Simulation summary

formula & symmetry & observed & method & remark & highest optical phonon frequency at Γ [cm⁻¹] \\
\hline
Cu2S2Sr & #62 & - & r2SCAN meta-GGA & without LO-TO splitting & 323 \\
As3NaZn4 & #166 & - & r2SCAN meta-GGA & without LO-TO splitting & 240 \\
O8Ti3Zn2 & #12 & - & r2SCAN meta-GGA & without LO-TO splitting & 716 \\
Al2CaO4-II & - & - & r2SCAN meta-GGA & without LO-TO splitting & 893 \\
MgO12P3TiW & #9 & - & r2SCAN+U & without LO-TO splitting & 1227 \\
Ca2Cr2O7 & #12 & - & r2SCAN+U & without LO-TO splitting & 888 \\
Br6Mn15O20 & #225 & - & r2SCAN+U & without LO-TO splitting & 689 \\
chalcopyrite GaInP2 & - & GaInP2 (alloy, F-43m): highest zone-centre phonon = 372 cm⁻¹ (infrared transmission) & r2SCAN meta-GGA & without LO-TO splitting & 372 \\